Simulation summary

compound & space group & theory & formation energy [eV/atom] & experiment \\
\hline
Na$_2$Ti$_2$As$_2$O & I4/mmm & HSE & -1.37 & - \\
vacancy-ordered double perovskite cesium tin(IV) bromide & - & r2SCAN, corrected for spin-orbit coupling & -1.45 & - \\
rock-salt BaSe & Fm-3m & optB86b-vdW & -2.14 & formation enthalpy = -89 kcal/mol (298.15 K) \\
phenacite (beryllium silicate) & - & r²SCAN & -3.01 & formation enthalpy = -2143.1 kJ/mol (phenakite, 298 K) \\
C15 RbBi$_2$ & - & BLYP & -0.27 & - \\
La4Cu6MnS10 & P-1 & vdW-DF3-opt2 & -1.28 & - \\
barite-type lead sulphate & - & BLYP & -1.36 & formation enthalpy = -219.9 kcal/mol (BaSO4 type, 298 K) \\
B2 HfRu & - & vdW-DF-cx & -0.79 & formation enthalpy = -183.6 kJ/mol (calorimetry) \\